Calculated properties

Compound	Symmetry	Case	Functional	Remark	Result	measured
CaMg2Sb2	P-3m1, no. 164	-	PBEsol+D3	-	theoretical E_g (direct) 1.385 eV	-
rutile SnO2	P42/mnm, no. 136	+1% uniaxial strain parallel to [001]	GGA-PBEsol	-	volume per atom 12.2 Å^3/atom	unstrained SnO2 (P42/mnm): volume 11.91 Å³/atom (diffraction)
Co2ZrSi2	I4/mmm, no. 139	-	PET-OMAD-S (machine-learned potential)	without LO-TO splitting	top zone-centre optical mode 505 cm⁻¹	-
rhombohedral Sb	R-3m, no. 166	+0.5% uniaxial strain parallel to [1-100]	r²SCAN	-	orientationally averaged unscreened plasma frequency 2.268 eV; ⟨ρλ⟩ (orientational average) 88.05 10⁻¹⁶ Ω m²	-
Ga2Al2P3As	P3m1	on the lattice of In2Al2P3As	HSE	-	theoretical band-gap energy 1.83 eV	-
NaCl-type LaP	-	external pressure of 4 GPa	BLYP	-	theoretical band-gap energy 0.00 eV	-
hcp Li	P63/mmc	-	GGA-PBE	-	DOS near E_F (about ±0.2 eV) 0.488 states/eV per atom; average electron speed at the Fermi level 7.644 10⁵ m/s	-
HgZnSeTe	Pmm2	-	Stillinger-Weber (force field)	-	volume per atom 28.0 Å^3/atom	-
rock-salt BaSe	-	-	rSCAN	-	theoretical band-gap energy 2.35 eV	band gap 3.42 eV (NaCl type, single crystal, 2 K, indirect, X conduction band to Gamma valence band)
InN	F-43m, no. 216	-	GGA-PBE	-	volume per atom 16.1 Å^3/atom	InN (P63mc): volume 15.39 Å³/atom (diffraction)
Al2PAs	P-4m2, no. 115	biaxially strained by -1% in the (001) plane	PBEsol on HSE06 bands + spin-orbit coupling	-	electron mobility averaged over all directions at room temperature 646.0 cm²/(V s); electron mobility (strain-plane average, 300 K) 544.1 cm²/(V s); electron mobility μ_e normal to the strain plane at room temperature 849.8 cm²/(V s); μ_p at room temperature (isotropic average) 208.8 cm²/(V s)	-
hexagonal CdSe	-	-	MACE-MPA-0 (machine-learned potential)	-	volume per atom 30.3 Å^3/atom	volume 28.05 Å³/atom (diffraction)
MoSi3C4	P3m1, no. 156	-	GFN1-xTB (tight binding)	-	volume per atom 12.0 Å^3/atom	-
In2GaAs2Sb	I-4m2, no. 119	-	GGA-PBEsol	-	G_Hill 25.97 GPa; Young's modulus E in the Hill approximation 67.03 GPa; C11 92.29 GPa; C12 26.03 GPa; C13 41.56 GPa; C33 76.93 GPa	-
B2AlPSb2	I-4m2, no. 119	-	rSCAN	-	DOS near E_F (about ±0.2 eV) 0.165 states/eV per atom	-
GaAlN2	P3m1, no. 156	-	PBE+D3	-	volume per atom 11.3 Å^3/atom	-
ferroselite (FeSe2)	-	+2% strain along [001], no Poisson relaxation	LDA (VWN)	-	theoretical E_g (direct) 0.861 eV	-
fluorite-type PtAl2	Fm-3m, no. 225	biaxially strained by +0.8% in the (110) plane	SevenNet-l3i5 (machine-learned potential)	-	volume per atom 17.6 Å^3/atom	unstrained PtAl2 (Fm-3m): volume 17.20 Å³/atom (diffraction)
CaCN2	R-3m, no. 166	+1.5% uniaxial strain parallel to [0001]	revPBE	-	theoretical E_g (direct) 4.294 eV	-
Cs2HgO2	I4/mmm, no. 139	-	GGA-PBEsol	-	bulk modulus B_0 25 GPa	-
zinc-blende SiGe	-	-	r²SCAN	-	volume per atom 21.5 Å^3/atom	-
TiSiC2	P-4m2, no. 115	in the GeSiC2 lattice	LDA	-	lowest optical phonon frequency at Γ (imaginary shown as negative) 259.6 cm⁻¹	-
B2 AuLu	-	-	GGA-PBEsol	-	C44 47.80 GPa; ν_H 0.332; polycrystalline longitudinal sound velocity 3.322 km/s; v_t (polycrystal) 1.667 km/s; Debye temperature from elastic constants 201.5 K	-
2H-SnS2	P-3m1	-1% biaxial strain in the (0001) plane	SevenNet-l3i5+D3(BJ) (machine-learned potential)	-	volume per atom 22.3 Å^3/atom	-
Sc4SeN3	Pm-3m	-	GGA-PBE	doubtful: the cell and its end members may not have kept one structure	E_mix (ref. ScSe and ScN, both Fm-3m) 428.7 meV per atom	-
RuCoSi2	P4/mmm, no. 123	in the RuCoAl2 lattice	GGA-PBE	-	C13 114.5 GPa; C33 222.9 GPa; C44 37.73 GPa; ν_H 0.363; polycrystalline longitudinal sound velocity 5.642 km/s; v_t (polycrystal) 2.619 km/s	-
fluorite-type SrCl2	-	-	HSE	-	theoretical E_g (direct) 6.825 eV	band gap 7.5 eV (Cl K and L2)
B2NP	I-42d, no. 122	biaxially strained by +0.5% in the (110) plane	GFN1-xTB (tight binding)	-	electron effective mass 0.69 m_e	-
Nb3CN	R3m, no. 160	in the Zr3CN lattice	GGA-PBEsol	-	out-of-plane (c-axis) ρλ product 8.395 10⁻¹⁶ Ω m²	-
V	Im-3m, no. 229	-	WC	-	DOS near E_F (about ±0.4 eV) 1.575 states/eV per atom	-
MgZnO2	P4/mmm, no. 123	biaxially strained by -1.2% in the (001) plane	HSE06@PBE	-	theoretical E_g (direct) 4.660 eV	MgZnO2 (alloy, P63mc): band gap 4.5 eV (film)
NbSe	Pm-3m	-	r²SCAN	-	theoretical band-gap energy 0.00 eV	-